Li4Cu2AgAl (R-3m, no. 166), (11-20) slab, thickness t = 10.6 Å by DFT (PBE) => work function 3.33 eV
PtCu2Al2 (C2/m, no. 12) by DFT (PBE) => bulk modulus 146 GPa
CoCu2Au3In6 (P2/m, no. 10) by SevenNet-0 (machine-learned potential) => formation energy -0.07 eV per atom
H-phase Ti2CS, neutral native C interstitial, 32-site supercell, all Δμ = 0 relative to the elemental phases by SCAN (remark: doubtful: it includes the strain energy of another functional's geometry) => formation energy 3.50 eV
SrAgNiAs2 (I-4m2, no. 119), (1 0 0) slab, thickness t = 6.4 Å by DFT (PBE) => work function 3.87 eV
ordered Sn0.2Si0.8C (P3m1, no. 156), neutral Sn on the Si site (site 4 of 4), 30-site supercell, all Δμ = 0 relative to the elemental phases by DFT (PBEsol) => formation energy 2.22 eV
Pb4SnS5 (Immm), (010) surface, 11.6 Å film by MACE-MPA-0 (machine-learned potential) => surface energy 0.10 J/m²
ordered Ba0.5Sr0.5O (P4/mmm, no. 123), (1 1 0) slab, thickness t = 5.4 Å by WC (remark: doubtful) => calculated smallest direct gap 2.782 eV
gamma-InSe (R3m), sheet, 3 layers by PBE+D3(BJ) => electron affinity 4.71 eV [observed: InSe (layered, R3m): electron affinity 4.45 eV (few layers)]
Ti2HfCN2 (Imm2, no. 44) by RPBE => density of states within about 0.2 eV of the Fermi level 0.360 states/eV per atom
GaInO3 (R-3, no. 148) by MACE-MPA-0+D3(BJ) (machine-learned potential) => elastic constant C44 70.43 GPa, Poisson's ratio (Hill average) 0.318, longitudinal speed of sound in a polycrystal 6.409 km/s, transverse speed of sound in a polycrystal 3.309 km/s, elastic Debye temperature 491.0 K
ordered ZnSe0.5Te0.5 (Pmn2_1, no. 31), (1 0 0) slab, thickness t = 8.3 Å by DFT (PBEsol) => electron affinity 3.48 eV
GeSi4C (P3m1, no. 156), As substitutional on Ge, 1-in-4 replacement by r2SCAN meta-GGA => substitution energy 0.99 eV
In3Te4 (R-3m), sheet, 2 layers by PBE+D3(BJ) => calculated band gap 0.00 eV
ordered Ga0.5Al0.5P (R3m, no. 160), (11-20) slab, thickness t = 9.7 Å by LAK (remark: doubtful: it includes the strain energy of another functional's geometry) => surface energy 1.02 J/m²
InAlGa2As4 (P-42m, no. 111) by DFT (PBE) => highest zone-centre vibration of the computed cell 334.3 cm⁻¹, energy of mixing from InGa3As4 and InAl3As4 in the P-43m structure 2.409 meV/atom
In2GaAlN4 (Pm) by DFT (PBE) => highest zone-centre vibration of the computed cell 660.1 cm⁻¹, energy of mixing from Ga3AlN4 and In3AlN4 in the Pm structure -1.124 meV/atom
Cd2ZnS2Se (Imm2, no. 44), (0 1 0) slab, thickness t = 12.2 Å by DFT (PBEsol) => mean distance to the nearest neighbour 2.394 Å, distance between the film's outermost nuclei 10.28 Å, shortest distance between two atoms 2.290 Å
Na5C3N6 (Im-3m, no. 229), O substitutional on C, 1-in-6 replacement by DFT (PBE) => lattice constant a 7.291 Å, mean distance from the doped site to its 2 nearest neighbours 1.265 Å, change in volume per atom 0.564 %
KBiO3 (R-3, no. 148) by mBJ => mean electron effective mass 0.77 electron masses
Sn2ZnO3, neutral Sn-on-Zn antisite in a sheet, 36-atom cell by r2SCAN meta-GGA (remark: doubtful: it relaxed to a cell whose proportions differ from the given one's by over 8%) => ionization potential 5.52 eV
Ni2Pt2GeSi3 (Pm, no. 6) by DFT (PBE) => volume 14.3 Å³ per atom
YGa2 (P6/mmm, no. 191), Sn substitutional on Ga, 25% Sn-doped by DFT (PBE) => lattice constant a 4.308 Å, lattice constant c 4.270 Å, mean distance from the doped site to its 3 nearest neighbours 2.668 Å, change in volume per atom 7.566 %
Be5Zr (P6/mmm, no. 191), neutral Be-site vacancy (8-fold site), in the zirconium-rich limit, using a cell of 54 atoms by MACE-MPA-0 (machine-learned potential) => formation energy 1.82 eV